{"compound": "BaCaMg2Zn2", "space_group": "Amm2", "method": "DFT-PBE", "longest Mg–neighbour distance in the first coordination sphere [Å]": 3.636}
{"compound": "Ge3Si5", "space_group": "Amm2", "method": "GFN1-xTB (tight binding)", "min. optical phonon freq. at Γ (imag. as negative) [1/cm]": 65.81}
{"compound": "Nb3CN2", "space_group": "P-6m2", "method": "PET-OMat-S (machine-learned potential)", "atomic volume [Å³/atom]": 11}
{"compound": "ZrTi2GeO8", "space_group": "Cm", "system": "+1.5% [100]/[010] shear strain", "method": "DFT (LDA)", "mean NN distance [Å]": 1.906, "minimum first-shell distance around O [Å]": 1.837, "longest O–neighbour distance in the first coordination sphere [Å]": 2.133}
{"compound": "8H-carborundum", "system": "+3% (10-10) biaxial strain, out-of-plane dimension fixed", "method": "GFN1-xTB (tight binding)", "electron effective mass m* [m₀]": 0.56, "observed": "unstrained SiC (phase not stated): electron mass 0.6 m_e"}
{"compound": "WCrGe2Si2", "space_group": "Amm2", "system": "+1% (001) biaxial strain", "method": "r2SCAN+SOC", "atomic volume [Å³/atom]": 14}
{"compound": "α-lanthanum carbide", "system": "6 GPa", "method": "SevenNet-0 (machine-learned potential)", "min. optical phonon freq. at Γ (imag. as negative) [1/cm]": 208.6}
{"compound": "Pb2Cd2SnTe5", "space_group": "R3m", "system": "-0.75% (0001) biaxial strain", "method": "DFT-PBEsol", "E_strained − E_unstrained [meV atom⁻¹]": 0.781, "average in-plane normal stress (+ tensile, − compressive) [GPa]": -0.512}
{"compound": "KYSn2O6", "space_group": "Amm2", "method": "DFT-r2SCAN", "enthalpy of formation [eV per atom]": -2.3}
{"compound": "PdPtS2", "space_group": "P-3m1", "method": "WC", "DOS near EF (about ±0.2 eV) [states/eV per atom]": 0.417, "Fermi velocity averaged over the Fermi surface [10⁵ m/s]": 3.721}
{"compound": "In3GaP4", "space_group": "Cm", "system": "+0.75% (001) biaxial strain", "method": "DFT-PBE", "atomic volume [Å³/atom]": 25}
{"compound": "CuAu-ordered GaAlAs2", "space_group": "P-4m2", "system": "-1.5% biaxial strain in the (001) plane, other dimensions held", "method": "HSE06@PBE", "calculated lowest direct bandgap [eV]": 1.780}
{"compound": "Ag2PbO2", "space_group": "C2/c", "system": "-1.5% biaxial strain in the (001) plane", "method": "CHGNet 0.3.0 (machine-learned potential)", "atomic volume [Å³/atom]": 18, "observed": "unstrained Ag2PbO2 (C2/c): volume 17.34 Å³/atom (diffraction)"}
{"compound": "hexagonal trilithium antimonide", "space_group": "P6_3/mmc", "method": "HSE06@PBE", "calculated band gap [eV]": 0.9, "observed": "band gap 1.0 eV (hexagonal, n-type photocathode)"}
{"compound": "SrSc2TiO6", "space_group": "R32", "method": "DFT-PBE", "electron effective mass m* [m₀]": 1.12}
{"compound": "RbLiPb2Cl6", "space_group": "P4/mmm", "system": "at the lattice parameters of CsLiPb2Cl6", "method": "HSE06@PBE", "calculated lowest direct bandgap [eV]": 2.242}
{"compound": "CoPd", "space_group": "Fd-3m", "method": "PET-OMat-S (machine-learned potential)", "energy difference ΔE with respect to the R-3m ordered configuration [meV atom⁻¹]": -0.270}
{"compound": "Ba4HfZrPb2O12", "space_group": "P4/mmm", "method": "PBE+U", "remark": "doubtful: the gap is so narrow that the bands may be crossed or inverted", "calculated band gap [eV]": 0.1}
{"compound": "ZnSnN2 (zinc tin nitride)", "space_group": "Pca2_1", "method": "PET-OMAD-S (machine-learned potential)", "atomic volume [Å³/atom]": 14}
{"compound": "SnSi5", "space_group": "P3m1", "method": "DFT-HSE06", "calculated lowest direct bandgap [eV]": 1.074}
{"compound": "HfTiCN", "space_group": "P4/mmm", "method": "WC", "DOS near EF (about ±0.2 eV) [states/eV per atom]": 0.279, "Fermi velocity averaged over the Fermi surface [10⁵ m/s]": 6.965}
{"compound": "NiAg2Al5", "space_group": "Pmm2", "system": "-2.4% (001) biaxial strain", "method": "DFT-PBEsol", "atomic volume [Å³/atom]": 15}
{"compound": "WReSe4", "space_group": "P-6m2", "method": "optB88-vdW", "DOS near EF (about ±0.2 eV) [states/eV per atom]": 0.611, "largest local magnetic moment (spin contribution) [μB]": 0.000}
{"compound": "cubic aluminum monophosphide", "method": "PBE+D3", "static k value": 10, "observed": "static permittivity 9.8 (zincblende, 298 K)"}